First-principles data

We ran DFT (PBE) on Zr2GeSiO8 (space group I-4) and found that its calculated direct band gap is 4.181 eV.
When orthorhombic Pb3ZrSn2O9 (space group Pmm2) ((001) biaxial strain, ε = +1%) is calculated with HSE06@PBE, the calculated direct band gap is 3.292 eV.
We ran HSE06@PBE on tetragonal Cs2BaPbCl6 (space group P4/mmm) (pressurized to 6 GPa) and found that its calculated direct band gap is 2.857 eV.
We ran revPBE+D3(BJ) on rhombohedral Bi2Se3 (space group R-3m) (remark: doubtful: the gap is so narrow that the bands may be crossed or inverted) and found that its calculated direct band gap is 0.066 eV. As measured, it has a band gap of 0.27 eV (tetradymite, 298 K).
When w-BN ((10-10) biaxial strain, ε = -3%) is calculated with GW (G₀W₀@PBE), the calculated direct band gap is 9.849 eV. In experiments on BN (hexagonal (h-BN), P63/mmc), the smallest direct gap is 6.45 eV (film, doped, 300 K, photocurrent excitation spectroscopy).
When rhombohedral ordered Ga0.5Al0.5N (space group R3m) (under uniaxial strain of -1.5% in the [11-20] direction) is calculated with DFT (LDA), the calculated direct band gap is 2.728 eV.
When monoclinic Sc5AlN6 (space group C2/m) (under biaxial strain of +2% in the (001) plane, other dimensions fixed) is calculated with DFT (PBE), the calculated direct band gap is 0.258 eV.
We ran hybrid DFT (HSE06) on orthorhombic ordered W0.5Mo0.5O3 (space group Amm2) (+1.12% shear deformation between [010] and [001]) and found that its calculated direct band gap is 2.719 eV.
We ran HSE06@PBE on vacancy-ordered double perovskite Cs2PtCl6 (space group Fm-3m) ((001) biaxial strain, ε = +1.5%) and found that its calculated direct band gap is 3.414 eV. Experiment gives unstrained Cs2PtCl6 (Fm-3m) an optical gap of 2.16 eV (powder).
When orthorhombic TiGeO4 (space group Cmmm) ((100) biaxial strain, ε = +1%) is calculated with B3LYP, the calculated direct band gap is 2.976 eV.
When orthorhombic Mg3PAs (space group Cmme) (+2.4% [001] uniaxial strain, lateral dimensions fixed) is calculated with revPBE, the calculated direct band gap is 0.670 eV.
When Sr2ZrPbO6 (space group Pmm2) (at 6 GPa) is calculated with SCAN, the calculated direct band gap is 2.067 eV.
We ran DFT (PBEsol) on calcite-type LuBO3 ((0001) biaxial strain, ε = +1%) and found that its calculated direct band gap is 5.304 eV.
We ran B3LYP on ZnTe (space group F-43m) and found that its calculated direct band gap is 2.223 eV. When it is measured, the band gap is 2.3 eV (300 K).
When rhombohedral InGaO3 (space group R-3) is calculated with WC, the calculated direct band gap is 1.847 eV. Measurements on InGaO3 (β-Ga2O3 type, C2/m) find a band gap of 3.3 eV (approximate).
We ran PBE0 on orthorhombic PbTiO3 (space group Amm2) and found that its calculated direct band gap is 4.208 eV.
When In4P3As (space group R3m) (+1% biaxial strain in the (0001) plane) is calculated with PBE+D3(BJ), the calculated direct band gap is 0.148 eV.
When In2GaP3 (space group P3m1) is calculated with hybrid DFT (HSE06), the calculated direct band gap is 1.475 eV.
We ran hybrid DFT (HSE06) on monoclinic ordered GaP0.875As0.125 (space group Cm) and found that its calculated direct band gap is 2.254 eV.
We ran hybrid DFT (HSE06) on orthorhombic ordered Mg0.5Zn0.5O (space group Pmn2_1) and found that its calculated direct band gap is 3.474 eV. When Mg0.5Zn0.5O (alloy, P63mc) is measured, the band gap is 4.5 eV (film).
When tetragonal Ce3HfO8 (space group P4/mmm) (pressurized to 4.5 GPa) is calculated with hybrid DFT (HSE06), the calculated direct band gap is 3.590 eV.
We ran hybrid DFT (HSE06) on rhombohedral AlSc3O6 (space group R3) and found that its calculated direct band gap is 6.360 eV.
We ran GW (G₀W₀@PBE) on rhombohedral NaYF4 (space group R-3m) and found that its calculated direct band gap is 10.57 eV.
We ran HSE06@PBE on monoclinic Sn5ZnO6 (space group Pm) and found that its calculated direct band gap is 2.293 eV.